Within hybrid DFT (HSE06), LiBO2 (R-3m) is found to have a calculated E_g of 6.14 eV. Experiment gives LiBO2 (P21/c) an optical gap of 7.56 eV (vacuum-UV transmission cutoff).